DFT results

Q: What does PET-OMat-S (machine-learned potential) give for Ni1 Pt3 Si4 (Pm) ((001) in-plane biaxial strain of +3%)?
A: The energy difference ΔE with respect to the unstrained lattice is 19.13 meV per atom and the mean in-plane stress σ_∥ (positive = tensile) is 6.600 GPa.

Q: What does MACE-MPA-0+D3(BJ) (machine-learned potential) give for Hf2 In2 O7 (C2/m)?
A: The lowest zone-center optical phonon frequency (negative if imaginary) is 35.68 cm⁻¹.

Task: estimate the PBEsol0 result for Ge2 S3 Sc2 Se2 (P3m1) ((0001) in-plane biaxial strain of +0.5%) (remark: doubtful: it includes the strain energy of another functional's geometry).
Answer: energy difference ΔE with respect to the unstrained lattice 3.959 meV per atom

Q: What does PBE give for Li1 N1 Zn1 (F-43m) ((110) in-plane biaxial strain of +1.6%)?
A: The calculated bandgap is 0.56 eV.
Experiment gives unstrained Li1 N1 Zn1 (F-43m) a band gap of 1.98 eV (photoacoustic spectroscopy).